| Compound | Symmetry | System | observed | Theory | Remark | Result |
|---|---|---|---|---|---|---|
| ordered Al0.25Ga0.75N | Cm, monoclinic | (010) face, 8.0 Å thick layer | - | PBE | - | surface energy 1.77 J/m² |
| cadmoselite (cadmium selenide) | - | neutral Va_Se defect, supercell of 36 atoms | undoped CdSe (P63mc): band gap = 1.7 eV (300 K) | PBE0@PBE | - | computed widest gap near the Fermi level 2.791 eV; computed gap between filled and empty levels 2.791 eV |
| CoFeNi | P3m1, trigonal | neutral Va_Fe defect, 27-atom supercell at +1.5% (0001) epitaxial strain | - | PBE | - | mean outward shift of the defect site's first shell of neighbours -0.032 Å; largest shift of a host atom 0.059 Å |
| wurtzite-derived zinc silicon nitride | - | (100) face, 5.2 Å thick layer | - | PBEsol | - | computed smallest direct gap 2.493 eV |
| MoS2Se2W | Cm, monoclinic | two-dimensional (2D) nanosheet, 1-layer | MoS2Se2W (alloy, P63/mmc): optical gap = 1.74 eV (nanostructure, UV-Vis absorbance) | PBE+D3(BJ) | - | computed smallest direct gap 1.531 eV |
| TaW2 | - | (10-10) slab, t_film ≈ 8 Å, surface ∥ parent {211}_cubic, outermost W → Mo | - | PBE | - | density of states within about 0.2 eV of the Fermi level 0.933 states/eV per atom |
| ordered Ga0.5Al0.5 | C2/m, monoclinic | neutral Va_Al defect, 36-atom supercell, Al-rich conditions | - | PBE | doubtful: it includes the strain energy of another functional's geometry | defect formation energy -0.09 eV |
| WSeTe | P63mc | sheet, 1 layer | - | r2SCAN+rVV10 | - | computed band gap 1.39 eV |
| ordered Na2Se2.5S0.5 | Cm, monoclinic | - | - | PBEsol | doubtful | mean electron mass 0.35 electron masses |
| S2Se2TaW | P3m1, trigonal | - | - | rVV10 | - | density of states within about 0.4 eV of the Fermi level 0.382 states/eV per atom |
| Cd3HgS4 | P-43m | - | - | PET-OMAD-S (machine-learned potential) | - | volume 24.9 Å³ per atom |
| Pb2S3Sn | P21/m, monoclinic | (010) face, 8.4 Å thick layer | - | optB86b-vdW | - | computed smallest direct gap 1.455 eV |
| CaTa2O6 | P42/mnm | - | - | HSE06 | - | computed smallest direct gap 3.984 eV |
| AlCuPt2 | P4/mmm, tetragonal | Ag_Cu defect, 25% Ag-doped | - | PBEsol | - | density of states within about 0.4 eV of the Fermi level 0.219 states/eV per atom |
| zinc-blende Si0.5Ge0.5 | F-43m, cubic | P_Ge defect, 1 in every 16 substituted | - | r2SCAN | - | substitution energy 0.53 eV |
| AgAl5 | P2/m, monoclinic | B_Al defect (next to 1 Ag and 11 Al), 1 in every 30 substituted | - | MACE-MPA-0 (machine-learned potential) | - | substitution energy 1.59 eV |
| ScZnAlO4 | Imma | neutral Al-on-Sc antisite, 28-atom cell | - | LDA | - | mean outward shift of the defect site's first shell of neighbours -0.133 Å; largest shift of a host atom 0.147 Å |
| Ge5C3 | P-43m | - | - | r2SCAN | - | energy of formation 0.57 eV per atom |
| CdCl6Mg2 | P-31m, trigonal | - | - | SevenNet-0+D3(BJ) (machine-learned potential) | - | energy of formation -1.78 eV per atom |
| Ruddlesden-Popper Ba2PbO4 | I4/mmm | (001) surface, 6.6 Å film | - | PBEsol | - | mean distance to the nearest neighbour 2.353 Å; distance between the film's outermost nuclei 4.268 Å; shortest distance between two atoms 2.134 Å |
| ordered NiGe0.5Si0.5 | Pmn21, orthorhombic | (010) face, 10.5 Å thick layer | - | PBE | - | density of states within about 0.2 eV of the Fermi level 0.427 states/eV per atom |
| ordered MoSe0.5Te1.5 | P21/m, monoclinic | neutral Va_Te defect (site 3 of 3), supercell of 24 atoms | - | rev-vdW-DF2 | - | density of states within about 0.4 eV of the Fermi level 0.403 states/eV per atom |
| stannous fluoride | P41212, tetragonal | - | SnF2 (P212121): volume = 18.11 Å³/atom (diffraction) | PET-OMAD-S (machine-learned potential) | - | volume 17.5 Å³ per atom |
| α-aluminum | - | (001) face, 6.0 Å thick layer | Al (Fm-3m): mean surface energy = 1.14 J/m² (at 23-32% of melting temperature, possibly oxidized surface, void annealing) | r2SCAN+D3(BJ) | - | surface energy 1.31 J/m² |